{"compound": "tetragonal Nb2CuSb3", "space_group": "P-4m2, tetragonal", "system": "+1.5% [001] uniaxial strain", "method": "r²SCAN", "lattice parameter along the a axis [Å]": 3.746, "unit-cell parameter c [Å]": 8.535, "density [g/cm3]": 8.521, "average distance from each atom to its closest neighbor [Å]": 2.787, "minimum first-shell distance around Nb [Å]": 2.857, "first-shell Nb bond distance (max.) [Å]": 3.049}
{"compound": "InGaZnO4", "space_group": "R3m", "system": "-0.75% uniaxial strain along [1-100]", "method": "r²SCAN", "lattice parameter along the a axis [Å]": 3.295, "unit-cell parameter c [Å]": 25.82, "density [g/cm3]": 6.410, "average distance from each atom to its closest neighbor [Å]": 1.979, "minimum first-shell distance around O [Å]": 1.905, "first-shell O bond distance (max.) [Å]": 2.193, "experiment": "InGaZnO4 (amorphous): density = 5.9 g/cm³ (film, X-ray reflectivity)"}
{"compound": "GeNb2GaSb2", "space_group": "P-4m2", "method": "r²SCAN", "lattice parameter along the a axis [Å]": 3.710, "unit-cell parameter c [Å]": 8.335, "density [g/cm3]": 8.274, "average distance from each atom to its closest neighbor [Å]": 2.756}
{"compound": "orthorhombic Ga2InAuLa", "space_group": "Imm2, orthorhombic", "method": "r²SCAN", "lattice parameter along the a axis [Å]": 4.389, "lattice parameter b [Å]": 4.501, "unit-cell parameter c [Å]": 11.21, "density [g/cm3]": 8.849, "average distance from each atom to its closest neighbor [Å]": 2.723}
{"compound": "tetragonal Ag8Ni", "space_group": "I4/mmm, tetragonal", "method": "r²SCAN", "lattice parameter along the a axis [Å]": 8.612, "unit-cell parameter c [Å]": 4.000, "density [g/cm3]": 10.32, "average distance from each atom to its closest neighbor [Å]": 2.807}
{"compound": "rhombohedral Ti2CSn", "space_group": "R-3m, rhombohedral", "method": "r²SCAN", "lattice parameter along the a axis [Å]": 3.175, "unit-cell parameter c [Å]": 20.74, "density [g/cm3]": 6.229, "average distance from each atom to its closest neighbor [Å]": 2.348, "experiment": "Ti2CSn (211 MAX phase, P63/mmc): density = 6.36 g/cm³ (theoretical density from lattice parameters)"}
{"compound": "LiAg3I4", "space_group": "I-42m", "system": "+2% biaxial strain in the (001) plane", "method": "r²SCAN", "lattice parameter along the a axis [Å]": 6.666, "unit-cell parameter c [Å]": 12.63, "density [g/cm3]": 4.961, "average distance from each atom to its closest neighbor [Å]": 2.809, "minimum first-shell distance around I [Å]": 2.782, "first-shell I bond distance (max.) [Å]": 2.858}
{"compound": "B2 NiMn", "space_group": "Pm-3m", "system": "+4.5% uniaxial strain along [111]", "method": "r²SCAN", "lattice parameter along the a axis [Å]": 2.952, "density [g/cm3]": 7.352, "average distance from each atom to its closest neighbor [Å]": 2.526, "minimum first-shell distance around Mn [Å]": 2.526, "first-shell Mn bond distance (max.) [Å]": 2.645, "mean transverse strain ε_trans [%]": -0.809, "experiment": "unstrained NiMn (β, cubic, Pm-3m): a = 2.97 Å (powder, precipitate isolated from aged Fe-Ni-Mn martensite, X-ray diffraction)"}
{"compound": "trigonal AlPSiS", "space_group": "P3m1, trigonal", "method": "r2SCAN+D3(BJ)", "lattice parameter along the a axis [Å]": 3.544, "unit-cell parameter c [Å]": 7.765, "density [g/cm3]": 2.322, "average distance from each atom to its closest neighbor [Å]": 2.280}
{"compound": "monoclinic Mo3S4SeTe", "space_group": "Cm, monoclinic", "method": "r2SCAN+D3(BJ)", "lattice parameter along the a axis [Å]": 13.06, "lattice parameter b [Å]": 3.252, "unit-cell parameter c [Å]": 9.973, "density [g/cm3]": 5.839, "average distance from each atom to its closest neighbor [Å]": 2.444, "cell angle beta (conventional cell) [°]": 123.3}
{"compound": "Hf2SnS4Se2", "space_group": "P3m1", "method": "r2SCAN+D3(BJ)", "lattice parameter along the a axis [Å]": 3.686, "unit-cell parameter c [Å]": 18.05, "density [g/cm3]": 5.955, "average distance from each atom to its closest neighbor [Å]": 2.582}
{"compound": "trigonal Al5InAs3P3", "space_group": "P3m1, trigonal", "system": "(0001) biaxial strain, ε = -1%", "method": "HSE06", "lattice parameter along the a axis [Å]": 3.950, "unit-cell parameter c [Å]": 19.70, "density [g/cm3]": 3.539, "average distance from each atom to its closest neighbor [Å]": 2.406, "minimum first-shell distance around P [Å]": 2.370, "first-shell P bond distance (max.) [Å]": 2.403}
{"compound": "trigonal Zr2YN3", "space_group": "P-3m1, trigonal", "method": "PBEsol", "lattice parameter along the a axis [Å]": 3.275, "unit-cell parameter c [Å]": 8.064, "density [g/cm3]": 6.949, "average distance from each atom to its closest neighbor [Å]": 2.299}
{"compound": "tetragonal TaHf3C4", "space_group": "I4/mmm, tetragonal", "method": "r²SCAN", "lattice parameter along the a axis [Å]": 4.591, "unit-cell parameter c [Å]": 9.169, "density [g/cm3]": 13.14, "average distance from each atom to its closest neighbor [Å]": 2.279}
{"compound": "rhombohedral CaPS3", "space_group": "R-3, rhombohedral", "method": "HSE06+D3", "lattice parameter along the a axis [Å]": 6.501, "unit-cell parameter c [Å]": 19.89, "density [g/cm3]": 2.289, "average distance from each atom to its closest neighbor [Å]": 2.184, "mean interatomic distance between phosphorus and its 4 nearest neighbouring atoms [Å]": 2.065}
{"compound": "β-TaNO", "space_group": "P21/c, monoclinic", "system": "(010) biaxial strain, ε = +0.8%", "method": "r²SCAN", "lattice parameter along the a axis [Å]": 5.012, "lattice parameter b [Å]": 5.007, "unit-cell parameter c [Å]": 5.228, "density [g/cm3]": 10.83, "average distance from each atom to its closest neighbor [Å]": 2.022, "minimum first-shell distance around O [Å]": 2.006, "experiment": "TaNO (baddeleyite (monoclinic), P21/c): a = 4.967, b = 5.035, c = 5.183 Å (300 K, powder XRD, on the paper's own axes)"}
{"compound": "tetragonal TiHfSi", "space_group": "P4/nmm, tetragonal", "system": "+2.4% [110] uniaxial strain", "method": "r²SCAN", "lattice parameter along the a axis [Å]": 3.798, "unit-cell parameter c [Å]": 7.220, "density [g/cm3]": 8.115, "average distance from each atom to its closest neighbor [Å]": 2.686, "minimum first-shell distance around Hf [Å]": 2.739, "first-shell Hf bond distance (max.) [Å]": 2.811}
{"compound": "monoclinic AgRh2La2", "space_group": "P2/m, monoclinic", "method": "PBEsol", "lattice parameter along the a axis [Å]": 3.993, "lattice parameter b [Å]": 3.852, "unit-cell parameter c [Å]": 7.660, "density [g/cm3]": 8.627, "average distance from each atom to its closest neighbor [Å]": 2.764, "mean interatomic distance between silver and its 2 nearest neighbouring atoms [Å]": 2.711}
{"compound": "hexagonal InCu", "space_group": "P63/mmc, hexagonal", "system": "-1.5% [1-100] uniaxial strain", "method": "r²SCAN", "lattice parameter along the a axis [Å]": 4.141, "density [g/cm3]": 7.986, "average distance from each atom to its closest neighbor [Å]": 2.584, "first-shell Cu bond distance (max.) [Å]": 2.705, "mean transverse strain ε_trans [%]": 0.617}
{"compound": "orthorhombic InAg2", "space_group": "Cmcm, orthorhombic", "system": "(001) biaxial strain, ε = -0.75%", "method": "r²SCAN", "lattice parameter along the a axis [Å]": 8.942, "lattice parameter b [Å]": 5.200, "unit-cell parameter c [Å]": 4.848, "density [g/cm3]": 9.741, "average distance from each atom to its closest neighbor [Å]": 2.930, "minimum first-shell distance around In [Å]": 2.946}
{"compound": "Pb4SnS3Se2", "space_group": "Imm2", "system": "-3% biaxial strain in the (100) plane", "method": "r²SCAN", "lattice parameter along the a axis [Å]": 4.356, "lattice parameter b [Å]": 5.857, "unit-cell parameter c [Å]": 20.68, "density [g/cm3]": 7.566, "average distance from each atom to its closest neighbor [Å]": 2.929, "minimum first-shell distance around Se [Å]": 2.928}
{"compound": "orthorhombic In4GaP2As3", "space_group": "Imm2, orthorhombic", "system": "(001) biaxial strain, ε = +2%", "method": "r²SCAN", "lattice parameter along the a axis [Å]": 4.273, "lattice parameter b [Å]": 4.283, "unit-cell parameter c [Å]": 29.14, "density [g/cm3]": 5.080, "average distance from each atom to its closest neighbor [Å]": 2.567, "minimum first-shell distance around Ga [Å]": 2.465}
{"compound": "Cs2KCuF6", "space_group": "Fm-3m", "method": "r²SCAN", "lattice parameter along the a axis [Å]": 8.947, "density [g/cm3]": 4.474, "average distance from each atom to its closest neighbor [Å]": 2.225, "experiment": "a = 8.894 Å (diffraction)"}
{"compound": "monoclinic Ga3SiCN3", "space_group": "Pm, monoclinic", "method": "r²SCAN", "lattice parameter along the a axis [Å]": 5.148, "lattice parameter b [Å]": 3.149, "unit-cell parameter c [Å]": 5.464, "density [g/cm3]": 5.462, "average distance from each atom to its closest neighbor [Å]": 1.872, "cell angle beta (conventional cell) [°]": 90.34}